Calculated properties

DFT (r2SCAN) run on Au1 Ge1 In1 Se4 (I-4) finished: hole conductivity effective mass (directional harmonic mean) = 0.507 mₑ
optB88-vdW run on Ag2InGaSe4 (I-4) finished: calculated band gap = 1.19 eV; vs experimental value: AgGa0.5In0.5Se2 (alloy, I-42d): band gap = 1.4 eV (optical transmission edge)
hybrid DFT (HSE06) run on As1 Cu3 (Pm-3m) (remark: doubtful: it includes the strain energy of another functional's geometry) finished: formation energy per atom = -0.03 eV/atom; vs experimental value: As1 Cu3 (phase not stated): formation enthalpy = -2.8 kcal/mol (298 K)
DFT (PBEsol) run on Rh1 Ru9 (P-6m2) finished: mean atomic volume = 13.3 Å^3/atom
DFT (PBEsol) run on Al2 Mg1 Si1 Zn1 (I4mm), under uniaxial strain of +3% in the [110] direction finished: reflectance at 589 nm = 69.20 %, refractive index at 589 nm = 5.220, extinction coefficient at 589 nm = 5.394, refractive index at 193 nm = 0.295, extinction coefficient at 193 nm = 2.117
HSE06+D3 run on iodine(III) chloride (P-1), external pressure of 0.5 GPa finished: calculated smallest direct gap = 2.893 eV, hole conductivity effective mass (directional harmonic mean) = 2.037 mₑ
r2SCAN+D3(BJ) run on anti-CdCl2-type dicesium oxide (R-3m), +1.5% (0001) biaxial strain finished: lowest ω_opt(Γ) (< 0 if imaginary) = 54.96 cm^-1
rVV10 run on stannic selenide (R-3m) finished: calculated smallest direct gap = 0.602 eV; vs experimental value: SnSe2 (CdI2 type, P-3m1): smallest direct gap = 1.97 eV (single crystal, 77 K, allowed direct transitions, optical absorption edge)
DFT (LDA) run on 27H-carborundum, +1% (0001) biaxial strain finished: calculated smallest direct gap = 3.009 eV; vs experimental value: unstrained SiC (cubic, F-43m): smallest direct gap = 6.0 eV (300 K)
AM05 run on Fe5PtNi2 (I4/mmm) finished: DOS near EF (about ±0.2 eV) = 0.935 states/eV per atom, spin polarisation near the Fermi level = -57.90 %, highest spin moment of any atom = 2.589 μB
B3PW91 run on Cl1 Co1 F1 (P21/m), parallel magnetic moments finished: highest spin moment of any atom = 2.681 μB
TM run on In1 O6 Sc3 (R3) (remark: doubtful) finished: hole conductivity effective mass (directional harmonic mean) = 2.353 mₑ
DFT (PBEsol) run on Nb4Mn4Ni4Zn3Ga (P-43m) finished: mean atomic volume = 12.8 Å^3/atom
DFT (r2SCAN) run on barium metastannate (P21/m) finished: calculated smallest direct gap = 3.235 eV; vs experimental value: BaSnO3 (cubic perovskite, Pm-3m): smallest direct gap = 3.57 eV (single crystal, 300 K, STEM-EELS)
PET-OMat-S (machine-learned potential) run on Co5 Ni1 Pd4 (P3m1) finished: compression modulus = 177 GPa
HISS run on Al1 Lu1 Si2 (P-3m1) finished: mean atomic volume = 18.7 Å^3/atom